Calculated properties

Experimentally, unstrained GeO4Zr (I41/a) has a volume of 10.41 Å³/atom (diffraction).
Task: estimate the PBEsol result for orthorhombic GeO4Zr (space group #65) (uniaxial strain ε = +1% along [100]).
Answer: volume 11.2 Å³ per atom

Q: What does PET-OMAD-S (machine-learned potential) give for TaMoGeSi3 (space group Amm2)?
A: The volume is 14.2 Å³ per atom.

Task: estimate the rev-vdW-DF2 result for monoclinic O2SnZn (space group #6).
Answer: volume 18.8 Å³ per atom

Experimentally, AgZn (Pm-3m) has a volume of 15.72 Å³/atom (diffraction).
Q: What does LDA give for rhombohedral AgZn (space group #166)?
A: The volume is 14.6 Å³ per atom.

Task: estimate the PBE result for tetragonal Ba3O9Sn2Zr (space group #123) (biaxially strained by +2.4% in the (001) plane).
Answer: volume 15.3 Å³ per atom

Q: What does GFN1-xTB (tight binding) give for orthorhombic ordered Ge0.3Si0.7 (space group #44)?
A: The volume is 22.7 Å³ per atom.

Experiment gives Ba2LaNbO6 (C2/m) a volume of 15.61 Å³/atom (300 K, diffraction).
Q: What does PBE give for tetragonal Ba2LaNbO6 (space group #123)?
A: The volume is 17.0 Å³ per atom.

Task: estimate the PBE result for orthorhombic Ta2W3 (space group #69).
Answer: volume 16.9 Å³ per atom

Task: estimate the PBEsol result for tetragonal Ba2InNbO6 (space group #123) (P = 1.5 GPa).
Answer: volume 14.1 Å³ per atom

As measured, SeSn (Fm-3m) has a volume of 27.27 Å³/atom (diffraction).
Task: estimate the rev-vdW-DF2 result for rock-salt SeSn.
Answer: volume 27.4 Å³ per atom

Task: estimate the BLYP result for tetragonal PtSi2Ti (space group #123).
Answer: volume 15.2 Å³ per atom

Task: estimate the PBEsol result for orthorhombic ordered AlP0.4As0.6 (space group #44).
Answer: volume 21.9 Å³ per atom